Calculated properties

compound	symmetry	system	method	remark	result	observed
Mn<sub>3</sub>Pt<sub>2</sub>PdNi<sub>2</sub>	Pmmm, No. 47	-	SevenNet-0 (machine-learned potential)	-	atomic volume 13.6 Å^3/atom	-
Pb<sub>2</sub>Zn<sub>3</sub>STe<sub>4</sub>	R3m, No. 160	-	HSE06	-	calculated E<sub>g</sub> (direct) 1.065 eV	-
Cd3WN4	I-42m	-	MACE-MPA-0 (machine-learned potential)	-	modulus of rigidity (Hill average) 32.15 GPa; Young's modulus E in the Hill approximation 88.04 GPa; C<sub>11</sub> 141.9 GPa; C<sub>12</sub> 99.14 GPa; C<sub>13</sub> 97.79 GPa; C<sub>33</sub> 136.2 GPa	-
TlAlPAs	Cm, No. 8	-	MACE-MPA-0 (machine-learned potential)	-	E<sub>f</sub> -0.17 eV atom⁻¹	-
V<sub>4</sub>WC<sub>4</sub>O	R-3m, No. 166	-	HSE06	-	E<sub>f</sub> -0.64 eV atom⁻¹	-
CrBrI<sub>2</sub>	Cmcm, No. 63	-	r2SCAN	not the ground state	hole conductivity effective mass (directional harmonic mean) 1.500 m0; largest atomic spin magnetic moment 3.138 μ_B	-
CoCu	Pmma, No. 51	at 20 gigapascals	PBEsol	-	atomic volume 10.0 Å^3/atom	-
TaSSe	-	sheet	r2SCAN	-	a-axis lattice constant 3.405 Å; average nearest-neighbour interatomic distance 2.515 Å; vertical distance between the top and bottom atoms 3.203 Å; shortest center-to-vertex distance in the Se coordination polyhedron 2.603 Å; longest Se–neighbour distance in the first coordination sphere 2.603 Å	-
Ta3W	Immm	+1.8% shear strain between [100] and [010]	MGGAC	-	density of states within about 0.2 eV of the Fermi energy 0.863 states/eV per atom; Fermi-surface average of v<sub>F</sub> 5.124 10⁵ m/s	-
CoPt<sub>3</sub>Ni<sub>4</sub>	Imm2, No. 44	biaxially strained by -1% in the (100) plane	PBEsol+DMFT	-	calculated band gap E<sub>g</sub> 0.00 eV	-
FeCo<sub>3</sub>Si<sub>2</sub>	C2/m, No. 12	at 10 gigapascals	PBEsol+SOC	-	net magnetization 0.58 μB per atom	-
rock-salt InN	-	-	r²SCAN-L	-	atomic volume 12.8 Å^3/atom	InN (P63mc): volume 15.39 Å³/atom (diffraction)
ZrTa<sub>3</sub>	Fm-3m, No. 225	fixed TiTa<sub>3</sub> cell	PBEsol	-	C<sub>44</sub> 62.16 GPa; polycrystalline Poisson's ratio ν (Hill average) 0.381; longitudinal acoustic velocity (polycrystalline average) 4.415 km/s; transverse elastic wave velocity in the polycrystal 1.939 km/s; Debye temperature (elastic) 251.9 K	-
L12 AuCu3	Pm-3m	-	r2SCAN	doubtful	Fermi-surface average of v<sub>F</sub> 8.790 10⁵ m/s	-
Ge$_2$NbV	#187	at a pressure of 5 GPa	r2SCAN	-	atomic volume 17.0 Å^3/atom	-
HfSHCl	R3m, No. 160	-	LDA (VWN)	-	calculated E<sub>g</sub> (direct) 2.275 eV	-
TiIrO4	P-421m	-	BEEF-vdW	-	density of states within about 0.4 eV of the Fermi energy 0.376 states/eV per atom	-
AuPbSb	F-43m, No. 216	fixed AuSnSb cell	r2SCAN	-	average nearest-neighbour interatomic distance 2.939 Å; avg. NN distance at the Pb site (4 neighbors) 2.939 Å	-
Ba<sub>4</sub>SiCl<sub>4</sub>	C2/m, No. 12	-	r2SCAN	doubtful: it includes the strain energy of another functional's geometry	E<sub>f</sub> -2.06 eV atom⁻¹	-
AgCuIn2S4	I-42m	+1.12% shear strain between [001] and [110]	HSE06	-	calculated band gap E<sub>g</sub> 1.21 eV	-
Pd<sub>2</sub>S<sub>3</sub>	R-3m, No. 166	-	rVV10	-	lowest zone-centre optic mode frequency (negative when imaginary) 78.03 cm^-1	-
V6WPd	Cmmm	-	SOGGA	doubtful: it includes the strain energy of another functional's geometry	E − E(I4/mmm ordering) -23.95 meV/atom	-
KTlBr<sub>2</sub>	R-3m, No. 166	-	PBEsol	-	atomic volume 35.4 Å^3/atom	-
Zn<sub>2</sub>Cd<sub>2</sub>S<sub>2</sub>SeTe	Fmm2, No. 42	-	PET-OMat-S (machine-learned potential)	-	atomic volume 26.2 Å^3/atom	-
C10H24Cu2N4O8	P-1	at 0.5 GPa	SCAN+rVV10	not the ground state	net magnetization 0.04 μB per atom	-
Ag2FeCuP2O8	P-4	same cell size and shape as Ag2FeCuAs2O8	LDA	-	density of states within about 0.4 eV of the Fermi energy 0.370 states/eV per atom; spin polarisation in the vicinity of the Fermi level -34.84 %; largest atomic spin magnetic moment 3.744 μ_B	-
Cd4ZnHgSe6	P1	-	r2SCAN	-	atomic volume 27.9 Å^3/atom	-
Mo3CAs	Cmcm	+1.5% biaxial strain in the (001) plane, other dimensions held	PBEsol	-	density of states within about 0.2 eV of the Fermi energy 0.757 states/eV per atom; energy difference ΔE with respect to the unstrained lattice 9.296 meV/atom; average in-plane stress (tensile positive) 6.959 GPa	-
Y<sub>2</sub>Co<sub>4</sub>Si<sub>3</sub>P	P4mm, No. 99	magnetic moments reversed on every other (101) plane	SOGGA	-	density of states within about 0.2 eV of the Fermi energy 0.656 states/eV per atom; largest atomic spin magnetic moment 0.000 μ_B; relative energy (reference: run with ferromagnetic initial moments) 1.25 meV per Co atom	-
SbSBr	P3m1, No. 156	-	r²SCAN+D3(BJ)	-	calculated E<sub>g</sub> (direct) 1.591 eV	SbSBr (Pnma): band gap 2.2 eV
AgSbS<sub>2</sub>	Pnma, No. 62	-	r2SCAN	-	atomic volume 23.8 Å^3/atom	AgSbS2 (C2/c): volume 23.17 Å³/atom (diffraction)
Lu<sub>3</sub>RuGa<sub>2</sub>Zn<sub>3</sub>	P-62m, No. 189	-	r2SCAN	-	ρ<sub>calc</sub> 9.564 g/cc; average nearest-neighbour interatomic distance 2.682 Å; a-axis lattice constant 6.791 Å; cell parameter along the c axis 4.181 Å; avg. NN distance at the Lu site (15 neighbors) 3.194 Å	-